Simulation summary

According to r2SCAN+U, K5Mn3F12 [P4/m] has a theoretical density of 3.15 g cm⁻³ and an energy relative to competing phases of 5 meV atom⁻¹.
At the r2SCAN+U level, BaLaNiRuO6 [R3] shows a heat of formation of -2.4 eV/atom.
At the HSE06 level, Ac2MgO4 [Cmce] shows a theoretical Eg (direct) of 4.27 eV, a theoretical density of 8.81 g cm⁻³ and an energy relative to competing phases of 24 meV atom⁻¹.
According to r2SCAN+rVV10, Ca2AuSb [Fm-3m] (ISPIN = 1) has a shear modulus G of 31 GPa and a modulus of elasticity in tension of 77 GPa.
According to a fit to the RPA's screening (on r2SCAN's bands), Na2In2GeSe6 [Cc] has a screening wavenumber of 1.13 Å⁻¹.
At the r²SCAN level, Cs3TlPb4 [Cmcm] shows a r2SCAN high-frequency relative permittivity of 7.74.
At the PBE level, Ca2CrN3 [P-1] shows a net magnetization of 0.0 Bohr magnetons per atom.
According to a learned potential, Tl2Pb2Te3 [Fdd2] (pair: Pb Tl) has a minimum MLIP antisite pair formation energy (cells relaxed with the MLIP, not with DFT) of 0.19 eV and a machine-learned potential energy difference, lowest competing ordering minus the given structure, in cells relaxed by that potential and not by DFT (smallest cells, or any size if clearly below that structure) of 1 meV atom⁻¹.
At the r2SCAN+rVV10 level, LiMgZr2 [R-3] shows a mean atomic volume of 21 Å³ per atom.
At the r²SCAN level, Tl6PoO12 [R-3] shows a net magnetization of 0.0 Bohr magnetons per atom.
At the r²SCAN level, SrCoMnThO6 [P-1] shows a mean atomic volume of 12 Å³ per atom.
At the r²SCAN level, KLaMg7As6 [P312] shows a theoretical density of 3.70 g cm⁻³ and an E_coh of 3.18 eV/atom.
According to r2SCAN+U fit to orders, Monte Carlo, KFeO2 [P3121] (transition: Néel) has a Néel temperature TN from a fit to the energies of magnetic orderings of 846 K. Experimentally, KFeO2 (Pbca) has a Néel temperature of 1000 K (roughly, by neutron diffraction, on a powder).
According to r²SCAN, cubic perovskite NaBeH3 has a mean atomic volume of 7 Å³ per atom.
At the r2SCAN+rVV10 level, vanthoffite Na6Mg(SO4)4 shows a bulk modulus B of 46 GPa.
According to PBE, ThRuAl2 [Cmcm] has a mean atomic volume of 20 Å³ per atom.
According to HSEsol, LaBS3 [Pna21] has a theoretical Eg (direct) of 3.38 eV and a theoretical density of 4.00 g cm⁻³. Experimentally, LaBS3 (Pna21) has a band gap of 3.18 eV.
At the r2SCAN+rVV10 level, TlBiO2 [P2/c] shows a net magnetization of 0.0 Bohr magnetons per atom.
According to PBE, MgCN2 [R-3m] (compare: mixture) has an electronic band gap at the PBE level of 3.77 eV.
According to PBEsol with the coupling to phonons, La2PdPtGe6 [P4mm] has a Sommerfeld constant γ of 7.52 mJ/(mol K²).
According to r2SCAN+U, Cs2CoAuF6 [I4/mmm] has a theoretical density of 6.05 g cm⁻³.
According to PBE, CaBeF4 [Fmm2] has a theoretical density of 2.79 g cm⁻³, an energy relative to competing phases of 21 meV atom⁻¹ and an E_coh of 5.31 eV/atom.
According to r2SCAN+rVV10, K2TcBr6 [P21/c] has a theoretical energy band gap of 1.8 eV.
At the r²SCAN level, Ag4Ni3MnO8 [R-3m] shows a heat of formation of -1.0 eV/atom.
At the r²SCAN level, LiMg3(PO4)(P2O7) [Pnma] shows a r2SCAN high-frequency relative permittivity of 2.50.
According to r²SCAN, LaH3 [P63cm] has a theoretical density of 4.83 g cm⁻³, an energy relative to competing phases of -34 meV atom⁻¹ and an E_coh of 3.42 eV/atom. Experiment gives LaH3 (Fm-3m) a density of 5.14 g/cm³ (powder).
According to r2SCAN+rVV10, Ba(OH)2 [I4mm] has a net magnetization of 0.0 Bohr magnetons per atom.
At the GW (G0W0@HSE06) level, cubic MgO2 shows a theoretical energy band gap of 8.7 eV. Measurements on MgO2 (Pa-3) find an optical gap of 4.41 eV (nanostructure, UV-Vis absorption).
At the r²SCAN level, BeMoO4 [F-43m] shows a net magnetization of 0.0 Bohr magnetons per atom.
At the r²SCAN level, KFeIrF7 [Imma] shows a theoretical Eg (direct) of 0.43 eV.
At the r²SCAN level, ZrNiAl [P-62m] shows a shear modulus G of 77.7 GPa and a modulus of elasticity in tension of 199 GPa.
At the r2SCAN+U level, LiCoCrO3(PO4) [P1] shows a theoretical Eg (direct) of 2.19 eV.